DFT results

Q: What does DFT-PBEsol give for Na2LiRhCl6 (space group R3)?
A: The mean atomic volume is 24 Å^3/atom.

Task: estimate the DFT-HSE06 result for Ba3SrAg4Se6 (space group Cm).
Answer: minimum optical phonon frequency ω_min at the Γ point (imaginary modes negative) 36.84 cm⁻¹

Q: What does DFT-PBEsol give for Na2TiF6 (space group P-31m)?
A: The mean atomic volume is 13 Å^3/atom.
Experimentally, Na2TiF6 (P-3m1) has a volume of 13.93 Å³/atom (diffraction).

Q: What does DFT-HSE06 give for ZrMoC (space group P31m)?
A: The calculated VBM–CBM gap is 0.0 eV.

Q: What does evGW0@r2SCAN give for Y5InN6 (space group P2/m) (+1.6% biaxial strain in the (010) plane)?
A: The calculated VBM–CBM gap is 1.2 eV.

Q: What does MACE-MPA-0 (machine-learned potential) give for Cu2MgI4 (space group I-42m)?
A: The second-order elastic constant C44 is 9.90 GPa, the largest normal-mode wavenumber at the simulation cell's Brillouin-zone center is 229.3 cm⁻¹, the Poisson's ratio (Hill) is 0.285, the aggregate compressional wave velocity VP is 2.403 km/s, the polycrystalline transverse sound velocity is 1.317 km/s and the θD^el is 134.7 K.

Q: What does PET-OMAD-S (machine-learned potential) give for TaPd2Al (space group P4/mmm)?
A: The largest normal-mode wavenumber at the simulation cell's Brillouin-zone center is 336.6 cm⁻¹.

Task: estimate the DFT-PBEsol result for VMo (space group Cmm2) (in the unit cell of NbMo).
Answer: λe-ph 0.584 and electron MFP at 300 K 4.859 nm

Task: estimate the PET-MAD-S 1.6 (machine-learned potential) result for enargite-type Cu3PS4.
Answer: mean atomic volume 17 Å^3/atom
When Cu3PS4 (Pmn21) is measured, the volume is 17.52 Å³/atom (diffraction).

Q: What does DFT (LDA) give for ordered Sn0.125Si0.875C (space group F-43m)?
A: The mean atomic volume is 11 Å^3/atom.

Task: estimate the SCAN+rVV10 result for marcasite-type RuSb2 (space group Pnnm).
Answer: ΔHf -0.3 eV atom⁻¹
In experiments on it, the formation enthalpy is -50.4 kJ/mol (give or take 0.016, by direct synthesis calorimetry).

Q: What does MS1 give for K2MgZnAu2Se4 (space group C222)?
A: The mean atomic volume is 27 Å^3/atom.